At the PBE level, Sr2HfRuO6 in P4/mmm (at 2.5 GPa) shows a volume of 13 Å³/atom.
According to PBEsol, ilmenite-type magnesium metastannate in R-3 has a volume of 11 Å³/atom.
At the r²SCAN+rVV10 level, antiperovskite SnCa3O shows a volume of 22 Å³/atom. Experimentally, it has a volume of 22.59 Å³/atom (diffraction).
At the MACE-MPA-0 (machine-learned potential) level, Ta3AlC2 in P63/mmc (+3% uniaxial strain along [0001]) shows a volume of 13 Å³/atom. Experiment gives unstrained Ta3AlC2 (P63/mmc) a volume of 13.18 Å³/atom (293 K, diffraction).
According to MACE-MPA-0 (machine-learned potential), InNi2ZrCd in Cmmm (ε_[001] = +1%, uniaxial) (remark: doubtful: it relaxed to a cell whose proportions differ from the given one's by over 8%) has a volume of 17 Å³/atom.
According to PBE, TcO3 in Pm-3m (remark: doubtful) has a volume of 13 Å³/atom.
At the MACE-MPA-0 (machine-learned potential) level, Fe2CoNi in Pmmm (-0.5% uniaxial strain along [010]) shows a volume of 11 Å³/atom.
At the MACE-MPA-0 (machine-learned potential) level, titanium orthosilicate in F-43m (pressurized to 1.5 GPa) shows a volume of 21 Å³/atom.
According to MACE-MPA-0 (machine-learned potential), NbHf2CN2 in I4mm has a volume of 12 Å³/atom.
According to MACE-MPA-0 (machine-learned potential), SnTlLiP2 in P-4m2 has a volume of 28 Å³/atom.
According to PBE+U, GdCa2Ba2Ge9 in R3m has a volume of 24 Å³/atom.
According to Stillinger-Weber (force field), Cd4SSe2Te in P3m1 has a volume of 28 Å³/atom.